At the DD-r2SCANH with spin-orbit coupling level, LaVN3 [C2/m] shows a calculated bandgap energy of 0.53 eV.
According to r²SCAN, the (401) facet of CuLiSr [No. 12] has a work function φ of 2.66 eV.
At the r²SCAN level, NaP [No. 19] shows a V/N of 21.3 Å³ per atom. In the lab, it shows a volume of 21.60 Å³/atom (diffraction).
According to PBEsol, Co₃Pd₄ [No. 12] has an incompressibility of 210 GPa.
At the r2SCAN+rVV10 level, HfS₂SeTl₂ [No. 11] shows a calculated bandgap energy of 0.89 eV.
At the r²SCAN level, Mn₂NPY [No. 63] shows a largest site-resolved magnetic moment of 2.74 μB, a μ0M of 0.00 T, a magnitude of the spin polarisation of the Fermi-level density of states of 0.00 % and an energy by which FM order is favored over the best competing order of -191 meV per magnetic atom.
At the r²SCAN level, N₂SiTi₄ [No. 63] shows a r2SCAN square-wire resistivity ρ (w = 8 nm, T = 300 K, any SOC correction included) of 37.1 micro-ohm cm, a r2SCAN Drude scattering time τ of electrons at 300 K, including any SOC correction of 11.2 fs, a phonon contribution to the electrical resistivity at 77 K (Ziman formula) of 3.74 micro-ohm cm, an unscreened free-carrier plasma energy (r2SCAN meta-GGA, any SOC correction included) of 3.04 eV, a temperature coefficient of the phonon-limited resistivity at 300 K (r2SCAN, with any spin-orbit correction) of 0.433 % per K and a resistivity anisotropy ρ_max/ρ_min (r2SCAN, with any spin-orbit correction) of 3.40.
At the r2SCAN+rVV10 level, BaHgSn [No. 194] shows a ΔEf of -0.72 eV/atom.
At the r2SCAN's bands fitted to HSE06's (with spin-orbit coupling) level, Ag₂Cs₂S₄Ti [No. 132] shows a signed HSE06+SOC energy gap of the underlying bands (negative = overlap) of 2.38 eV.
According to r²SCAN, ScZr2Sb [I-4] (remark: the magnetic order is undecided) has a largest site-resolved magnetic moment of 0.21 μB, a μ0M of 0.07 T, a magnitude of the spin polarisation of the Fermi-level density of states of 28 % and an energy by which FM order is favored over the best competing order of 1 meV per magnetic atom.
According to HSE06+D3, stannite CuInS₄Zn₂ [No. 121] has a ΔEf of -0.79 eV/atom.
At the PBEsol, with HSE06's band energies level, GaGeO₃ [No. 162] shows a percentage of n-type resistivity due to acoustic-phonon scattering, rounded to the nearest 5% of 5 %, an electron momentum relaxation time of 41 fs, an electron mobility μe along the most favorable axis, from full electron–phonon matrix elements of 240 cm²/Vs, an absolute value of the Seebeck coefficient S at n = 10¹⁸ cm⁻³ (n-type, same model) of 290 uV/K, an electron density-of-states effective mass (HSE06) of 0.30 m_e and an electron mobility perpendicular to the c axis in a tetragonal, trigonal or hexagonal crystal of 240 cm²/Vs.
At the r²SCAN level, the (111) facet of Al₁₆Rh₇Ti₆ [No. 225] shows a specific surface energy of 1.79 J/m2.
At the HSE06 level, L-FMg₂N shows a phonon thermal conductivity in the direction of highest conductivity at 300 K from HSE06 Boltzmann transport calculations of 16.67 W m-1 K-1.
According to r²SCAN, CaInPt [No. 62] has a ΔEf of -0.95 eV/atom.
According to r²SCAN, perovskite-type BPrRh₃ (remark: 4f moments left out; the magnetic order is undecided) has a largest site-resolved magnetic moment of 0.22 μB, a μ0M of 0.09 T, a magnitude of the spin polarisation of the Fermi-level density of states of 21 % and an energy by which FM order is favored over the best competing order of 3 meV per magnetic atom.